First-principles data

At the DFT-PBEsol level, Bi2SnTeSe4 [P1] shows a ρ_calc of 6.210 g/cc, a mean distance to the closest neighbouring atom of 2.655 Å, an a of 6.251 Å, a b lattice parameter of 7.077 Å, a c lattice constant of 7.255 Å and a ⟨d⟩ from the Bi site to its 3 NNs of 2.845 Å.
At the DFT-HSE06 level, MnCo2In [Fm-3m] shows a magnetic moment per atom of 1.9 μB/atom.
At the DFT-PBEsol level, RbMg₄Bi₃ [P4/mmm] shows a volume per atom of 32 Å^3/atom.
Experimentally, NpTe (Fm-3m) has a bulk modulus of 62 GPa. According to DFT-PBEsol, rock-salt NpTe has an incompressibility of 69 GPa.
According to DFT-r2SCAN, Ti₄BC [Imma] (at a pressure of 16 GPa) has a longest Ti–X distance (X = first-shell neighbor) of 2.124 Å and a (V − V_0)/V_0 of -9.656 %.
According to DFT-HSE06, Mn₆PdPt₃Ni₄ [P1] (remark: not the ground state) has a D(E) averaged from about 0.4 eV below to about 0.4 eV above E_F of 0.272 states/eV per atom, a spin polarisation near the Fermi level of -17.20 % and a largest atomic spin magnetic moment of 4.197 μ_B.
As measured, VS (B8, P63/mmc) has a formation enthalpy of -188 kJ/mol (298 K). According to optPBE-vdW, VS [P6₃mc] (remark: doubtful: it includes the strain energy of another functional's geometry) has a ΔH_f of -0.6 eV/atom.
According to DFT-PBEsol, Sc₃Ag₃MnSe₈ [R3̄m] has a D(E) averaged from about 0.4 eV below to about 0.4 eV above E_F of 0.215 states/eV per atom, a spin polarisation near the Fermi level of 12.66 % and a largest atomic spin magnetic moment of 3.058 μ_B.
At the rSCAN level, LiBSe₂ [I4̄2d] (-0.5% uniaxial strain parallel to [001]) shows a threshold energy for strong absorption (10 per micrometer) of 4.149 eV, a reflectivity at 589 nm of 20.03 %, a 589 nm refractive index of 2.620, a 589 nm extinction coefficient of 0.000, a 193 nm refractive index of 2.531 and a 193 nm extinction coefficient of 2.503.
At the PET-MAD-S 1.6 (machine-learned potential) level, BaAgCl₆ [C2/m] shows a volume per atom of 26 Å^3/atom.
At the DFT-PBEsol level, RuNi3Ge2Si2 [Amm2] (+2% uniaxial strain along [010]) shows a D(E) averaged from about 0.2 eV below to about 0.2 eV above E_F of 0.193 states/eV per atom, a ΔE vs. the undeformed cell of 1.340 meV/atom and a σ_uniaxial (tensile > 0) of 2.097 GPa.
According to DFT-HSE06, Na2YScTe4 [P2/m] has a volume per atom of 30 Å^3/atom.
According to DFT-r2SCAN, PdCo₃Au₃In₅ [P3m1] has a volume per atom of 19 Å^3/atom.
At the GAM level, Sr₂IrCd₂ [C2/m] shows a D(E) averaged from about 0.2 eV below to about 0.2 eV above E_F of 0.522 states/eV per atom.
According to optB88-vdW, Al2W5 [R-3m] has a D(E) averaged from about 0.2 eV below to about 0.2 eV above E_F of 0.767 states/eV per atom.
According to OFR2, ScAlSi₂ [P3̄m1] (lattice fixed to that of YAlSi₂) has a calculated bandgap of 0.0 eV.